Formula & Space group & System & experiment & Theory & Result \\
\hline
AlIn3Sc2N6 & P3m1 & +2.4% biaxial strain in the (0001) plane & - & DD-r²SCANH & calculated minimum direct energy gap 2.516 eV \\
Al2K2S3Te & C2 & - & - & hybrid DFT (HSE06) & calculated minimum direct energy gap 4.219 eV \\
SnCa3F2 & Cmcm & - & - & AM05 & calculated minimum direct energy gap 0.958 eV \\
Pb3Rb2Te5 & C2/m & on the lattice of Rb2Ge3Te5 & - & hybrid DFT (HSE06) & calculated minimum direct energy gap 0.444 eV \\
Bi4Au3AgO8 & Imm2 & - & - & mBJ & calculated minimum direct energy gap 2.010 eV \\
Zn6Te5Se & I222 & - & - & hybrid DFT (HSE06) & calculated minimum direct energy gap 1.327 eV \\
Si5Ge4Sn & Imm2 & - & - & evGW0@r²SCAN & calculated minimum direct energy gap 0.596 eV \\
BaSr4S5 & I4/mmm & - & - & MS2 & calculated minimum direct energy gap 2.724 eV \\
GaCaAsO & P63mc & +2.25% shear strain between [0001] and [1-100] & - & hybrid DFT (HSE06) & calculated minimum direct energy gap 2.485 eV; hole eff. mass (directional harmonic avg.) 0.229 m_0; strain energy 0.914 meV per atom; τ 0.681 GPa \\
C10H2F4O2S & P-1 & - & - & DD-RSH-CAM & calculated minimum direct energy gap 6.307 eV \\
SiC2N4 & Pn-3m & - & - & SCAN+rVV10 & calculated minimum direct energy gap 4.765 eV \\
PoSe2 & R-3m & +1% uniaxial strain along [1-100] & - & rev-vdW-DF2 & calculated minimum direct energy gap 0.162 eV \\
33R-SiC & R3m & -1.2% biaxial strain in the (10-10) plane & unstrained SiC (cubic, F-43m): smallest direct gap 6.0 eV (300 K) & hybrid DFT (HSE06) & calculated minimum direct energy gap 4.126 eV \\
Al2Se3 & Pna21 & -0.8% uniaxial strain along [100] & unstrained Al2Se3 (wurtzite, P63mc): band gap 3.1 eV (298 K) & evGW0@r²SCAN & calculated minimum direct energy gap 2.164 eV \\
ZrHf3O8 & Pmmm & - & - & DFT (r2SCAN) & calculated minimum direct energy gap 3.981 eV \\
AuYTe2 & P-3m1 & - & - & B1WC & calculated minimum direct energy gap 1.368 eV \\
RhAuCs2F6 & Fm-3m & on the lattice of Cs2AgRhF6 & - & DD-r²SCANH & calculated minimum direct energy gap 3.921 eV; optical transition energy (median) 11.21 eV \\
Mo2SSeTe2 & P3m1 & - & - & revTPSS & calculated minimum direct energy gap 0.995 eV \\
AlYGeO5 & Pbam & - & - & MS2 & calculated minimum direct energy gap 4.430 eV \\
Sn2Ge3Se2Te3 & Imm2 & - & - & hybrid DFT (HSE06) & calculated minimum direct energy gap 0.279 eV \\
GaInN2 & R3m & +2.4% shear strain between [11-20] and [1-100] & In0.5Ga0.5N (alloy, wurtzite, P63mc): band gap 1.75 eV (film, 295 K, optical absorption) & HSE06@PBE & calculated minimum direct energy gap 1.095 eV \\
AgGaSe2 & P42/m & on the lattice of AuGaSe2 & unstrained AgGaSe2 (chalcopyrite, I-42d): band gap 1.8 eV (298 K) & hybrid DFT (HSE06) & calculated minimum direct energy gap 3.669 eV; optical transition energy (median) 6.727 eV \\
NaKSe & P4/nmm & - & - & CAM-B3LYP & calculated minimum direct energy gap 5.701 eV \\
AlNaMg2Se4 & I-42m & - & - & PBE0 & calculated minimum direct energy gap 4.211 eV \\